{"formula": "GaInCu2Te2Se2", "sg": "C2, no. 5", "case": "Mg_Cu, Wyckoff position 2b at (0, 0.27, 0.5), most favourable chemical potential limit for the defect", "xc": "r2SCAN+rVV10 with HSE06 band edges", "ΔHf (EF = E_VBM + Eg/2) [eV]": 0.58}
{"formula": "Al2Ag2SeS3", "sg": "C2, no. 5", "case": "V_Se", "xc": "r2SCAN with HSE06 band edges", "zero-phonon line (ZPL) for hole capture at q = -1 [eV]": 2.32, "reorganization energy for hole capture by the q = -1 defect [eV]": 0.34, "mean phonon energy of the q → q + 1 hole-capture transition with q = -1 [meV]": 31, "Huang–Rhys factor (lower bound) for hole capture in the -1 charge state": 11.0, "classical nonradiative hole-trapping barrier (defect charge -1 before capture) [eV]": 2.88, "PL peak position for radiative hole capture by the -1 charge state [eV]": 1.98}
{"formula": "Mg2TeSe", "sg": "I-42d, no. 122", "case": "V_Se, optimal growth conditions for forming the defect", "xc": "r2SCAN+rVV10 with HSE06 band edges", "remark": "further charges may be stable", "ΔHf (EF = E_VBM + Eg/2) [eV]": 1.55}
{"formula": "(110)-oriented Hf3Si surface", "sg": "Pm-3m, no. 221", "case": "half a layer of Hf termination above HfSi", "xc": "DFT (r2SCAN)", "surface formation energy [J m-2]": 1.97}
{"formula": "baddeleyite (zirconium(IV) oxide)", "case": "Cl_O-Si_Zr complex", "xc": "DFT (r2SCAN)", "transition level (-1/+1) above Ev [eV]": 4.10}
{"formula": "Sb1.25Y0.75S3", "sg": "Pnma", "case": "random alloy", "xc": "r2SCAN+rVV10", "mixing energy [meV/atom]": 26.4, "alloy interaction parameter [eV per shared site]": 0.282, "theoretical density [g/cm3]": 4.49, "(V − V_Vegard)/V_Vegard [%]": -0.5}
{"formula": "CuSrSeF", "sg": "P4/nmm, no. 129", "xc": "DFT (r2SCAN)", "formation energy relative to the convex hull [meV/atom]": 0.0, "atomization energy per atom [eV atom⁻¹]": 4.53, "theoretical density [g/cm3]": 5.70}
{"formula": "Fe10O11", "sg": "P-1, no. 2", "case": "neutral V_O, 2i site at (0.44, 0.84, 0.1), O-rich conditions", "xc": "r2SCAN+U", "ΔEf [eV]": 3.63}
{"formula": "Al2SiTe", "sg": "I-42d, no. 122", "case": "Si_Al", "xc": "r2SCAN+rVV10 with HSE06 band edges", "PL band width W(300 K) for hole capture by the -1 state [eV]": 0.41}
{"formula": "(201)-oriented Fe5O7 surface", "sg": "C2/m, no. 12", "case": "half a layer of O termination above FeO", "xc": "DFT (r2SCAN)", "electron work function [eV]": 5.55}
{"formula": "Sn2Zn2AsP3", "sg": "C2, no. 5", "case": "Al_Sn, optimal growth conditions for forming the defect", "xc": "r2SCAN with HSE06 band edges", "ΔHf (EF = E_VBM + Eg/2) [eV]": 0.06}
{"formula": "β-gallium sesquioxide", "sg": "C2/m, no. 12", "case": "Al_Ga-V_Ga complex", "xc": "hybrid DFT (HSE06)", "remark": "the host may rearrange around Al_Ga–v_Ga(-2); Al_Ga–v_Ga can rearrange into a lower defect; the host may rearrange around v_Ga(-2); v_Ga can rearrange into a lower defect", "association energy (Al_Ga× + V_Ga′′ ⇌ (Al_Ga-V_Ga)′′, energy cost of separating the pair) [eV]": 0.06}
{"formula": "zinc-blende CdS", "sg": "F-43m", "experiment": "formation enthalpy -148 kJ/mol (give or take 0.022, at 298 K, by oxide melt solution calorimetry)", "xc": "DFT (r2SCAN)", "ΔHf [eV atom⁻¹]": -0.81}
{"formula": "alpha-quartz SiO2", "sg": "P3221", "case": "Hf on Si's site next to interstitial F", "xc": "PBE0", "remark": "Hf_Si–F_i(+1) can rearrange into a lower defect; Hf_Si–F_i can rearrange into a lower defect; the host may rearrange around Hf_Si–F_i(+1); F_i(+1) can rearrange into a lower defect; F_i can rearrange into a lower defect", "association energy (Hf_Si× + F_i• ⇌ (Hf_Si-F_i)•, energy cost of separating the pair) [eV]": 0.73}
{"formula": "stannite Cu2CdGeSe4", "sg": "I-42m", "case": "Tm on Cd's site, in the growth that favours it most", "xc": "r2SCAN with HSE06 band edges", "defect formation energy ΔHD,q (q = +1, EF = EV) [eV]": 0.78, "defect formation energy ΔHD,q (q = 0, EF = EV) [eV]": 1.62}
{"formula": "Cu2AgPSe4", "sg": "I-42m, no. 121", "case": "As_Se", "xc": "r2SCAN with HSE06 band edges", "acceptor level (-1/0) above Ev [eV]": 0.74, "acceptor level (-1/0) below Ec [eV]": 0.52}
{"formula": "Si (elemental silicon)", "case": "Ge_Si-Cu_i complex", "xc": "hybrid DFT (HSE06)", "remark": "shallow levels aren't counted", "highest stable charge state [e]": 1, "lowest charge at which the defect is stable [e]": 0}
{"formula": "zinc-blende GaP", "sg": "F-43m", "case": "Mg on Ga's site next to a vacancy of P", "xc": "hybrid DFT (HSE06)", "metastable double donor level (+1/+2) above Ev [eV]": 0.41, "metastable double donor level (+1/+2) below Ec [eV]": 1.82, "metastable donor level (0/+1) above Ev [eV]": 0.18, "metastable donor level (0/+1) below Ec [eV]": 2.05}
{"formula": "(100)-oriented C1b PtMnSb surface", "case": "half a layer of Pt termination above MnSb", "xc": "DFT (r2SCAN)", "shift of the outer Pt atoms toward the vacuum, relative to the slab midplane [angstrom]": -0.45}
{"formula": "Ga3AgAs2Se2", "sg": "P-4m2, no. 115", "case": "Si_Ga, Wyckoff 1d, x = 0, y = 0, z = 0.5", "xc": "DD-RSH-CAM", "donor level (0/+1) above Ev [eV]": 1.19, "donor level (0/+1) below Ec [eV]": 0.00}
{"formula": "(114)-oriented D023 titanium trialuminide surface", "sg": "I4/mmm, no. 139", "case": "TiAl3 termination above TiAl3", "xc": "DFT (r2SCAN)", "electron work function [eV]": 4.37}
{"formula": "AlGaP2", "sg": "R3m, no. 160", "case": "Mg_Al, optimal growth conditions for forming the defect", "xc": "r2SCAN with HSE06 band edges", "ΔHf (EF = E_VBM + Eg/2) [eV]": 0.63}
{"formula": "bulk 2H-moly disulfide", "case": "interstitial Al diffusion, 1+ charge state", "xc": "DFT (r2SCAN)", "remark": "this method missed its lab check", "activation energy for migration in the (0 0 1) plane [eV]": 1.39}
{"formula": "(210)-oriented schafarzikite-type MnSb2O4 surface", "case": "half a layer of Mn termination above SbO2, from the bulk band edges", "xc": "hybrid DFT (HSE06)", "CBM depth below vacuum [eV]": 2.54}
{"formula": "HfCu2Se3", "sg": "C2/m, no. 12", "case": "F_Se, Wyckoff 4i, at 0.42 0 0.65 in direct coordinates", "xc": "r2SCAN with HSE06 band edges", "donor level (0/+1) above Ev [eV]": 1.21, "donor level (0/+1) below Ec [eV]": 0.06}
{"formula": "RbLaW2O8 (rubidium lanthanum tungstate)", "sg": "C2/m, no. 12", "case": "O_i", "xc": "r2SCAN with HSE06 band edges", "unpaired-spin count for q = +2": 0.00, "unpaired-spin count for q = +1": 1, "unpaired-spin count for q = 0": 0.00, "unpaired-spin count for q = -2": 0.00}
{"formula": "(101)-oriented Rh2NdGe2 surface", "sg": "I4/mmm, no. 139", "case": "Nd termination above Rh", "xc": "DFT (r2SCAN)", "electron work function [eV]": 2.48}
{"formula": "Rb2Pd3Se4", "sg": "Fddd", "case": "Pd vacancy, site 8a at 0.12 0.12 0.12", "xc": "r2SCAN+rVV10 with HSE06 band edges", "donor level (0/+1) above Ev [eV]": 0.31, "donor level (0/+1) below Ec [eV]": 1.32, "acceptor level (-1/0) above Ev [eV]": 0.79, "acceptor level (-1/0) below Ec [eV]": 0.84, "double acceptor level (-2/-1) above Ev [eV]": 1.24, "double acceptor level (-2/-1) below Ec [eV]": 0.39}
{"formula": "Dy2O3", "sg": "P-3m1", "case": "F on O's site, site 2d at 1/3 2/3 0.65, in the growth that favours it most", "xc": "r2SCAN with HSE06 band edges", "ΔHf (EF = E_VBM + Eg/2) [eV]": -0.99}
{"formula": "zinc-blende GaSb", "sg": "F-43m", "case": "Sb vacancy", "xc": "hybrid DFT (HSE06)", "remark": "v_Sb(-1) can rearrange into a lower defect; v_Sb(-2) can rearrange into a lower defect; v_Sb can rearrange into a lower defect; at or just beyond a band edge in HSE06", "double acceptor level (-2/-1) above Ev [eV]": 0.83, "double acceptor level (-2/-1) below Ec [eV]": -0.07}
{"formula": "In0.5Dy0.5TaO4", "sg": "P2/c, no. 13", "case": "random alloy", "xc": "DFT (r2SCAN)", "ΔHf [eV atom⁻¹]": -3.09}
{"formula": "Sc5IrIn4", "sg": "P4/mmm", "case": "(100) surface, ending in IrIn4 over 5 Sc and, on the other side, ending in 5 Sc over IrIn4", "xc": "DFT (r2SCAN)", "average surface formation energy [J m-2]": 1.54, "azimuthally averaged mean surface stress (tensile > 0) [N/m]": 0.7}